DFT results

α-lead(II) oxide by revPBE -> calculated minimum vertical band gap 2.269 eV; vs experiment: smallest direct gap = 2.84 eV (300 K, optical absorption)
calcium nitride bromide (space group R-3m), (11-20) slab, 7.3 Å film by SCAN -> calculated minimum vertical band gap 1.576 eV
InAlN2 (space group I-42d), (110) surface, 10.0 Å film by HSE06@PBE -> calculated minimum vertical band gap 2.303 eV; vs experiment: Al0.5In0.5N (alloy, wurtzite, P63mc): optical gap = 2.56 eV (film, sputtered on sapphire, degenerate n-type 10^20-10^21 cm-3, Burstein-Moss shifted)
body-centered tetragonal carbon, (101) slab, 10.8 Å film, hydrogen-capped by HSE -> calculated minimum vertical band gap 3.697 eV; vs experiment: bulk C (diamond, Fd-3m): smallest direct gap = 7.02 eV (single crystal, 295 K, type IIb, optical)
Cu2InAlSe4 (space group P-3m1) by LDA -> calculated minimum vertical band gap 0.590 eV
argutite (germania), (100) slab, 8.9 Å film by GGA-PBEsol -> calculated minimum vertical band gap 2.220 eV; vs experiment: bulk GeO2 (rutile, P42/mnm): band gap = 4.6 eV (single crystal, spectroscopic ellipsometry)
WSSe (space group R3m), sheet, 1 layer by rSCAN -> calculated minimum vertical band gap 1.928 eV; vs experiment: WSSe (alloy, P63/mmc): optical gap = 1.77 eV (1 layer, micro-photoluminescence peak)
3C-silicon carbide, (110) slab, 6.2 Å film, hydrogen-capped by GGA-PBE -> calculated minimum vertical band gap 2.450 eV; vs experiment: bulk SiC (3C, F-43m): smallest direct gap = 6.0 eV (298 K)
Ba2TiO4 (space group I4/mmm), (001) surface, 6.7 Å film by GGA-PBEsol -> calculated minimum vertical band gap 1.919 eV
silicon, (001) slab, 5.4 Å film, hydrogen-capped by HSE06@PBE -> calculated minimum vertical band gap 2.737 eV; vs experiment: bulk Si (diamond, Fd-3m): smallest direct gap = 3.4 eV (approximate)
In2TeSe (space group Pmn21), sheet, 2 layers by HSEsol -> calculated minimum vertical band gap 1.591 eV
alpha-LiSiNO, (100) slab, 10.5 Å film by HSE06@PBE -> calculated minimum vertical band gap 5.058 eV
CuPt-ordered GaInP2 (space group R3m), (11-20) slab, 4.0 Å film by PBEsol+D3(BJ) -> calculated minimum vertical band gap 1.997 eV; vs experiment: bulk GaInP2 (CuPt-ordered, R3m): band gap = 1.8 eV (298 K, approximate, spontaneously ordered sample)
Sr2GaSbO6 (space group I4/m), (100) surface, 8.3 Å film by r²SCAN -> calculated minimum vertical band gap 1.729 eV
rubidium fluorosulfite (space group P21/m), (001) slab, 13.6 Å film by GGA-PBEsol -> calculated minimum vertical band gap 4.052 eV
SnGeO4 (space group P-421m) by PBE0@PBE -> calculated minimum vertical band gap 3.537 eV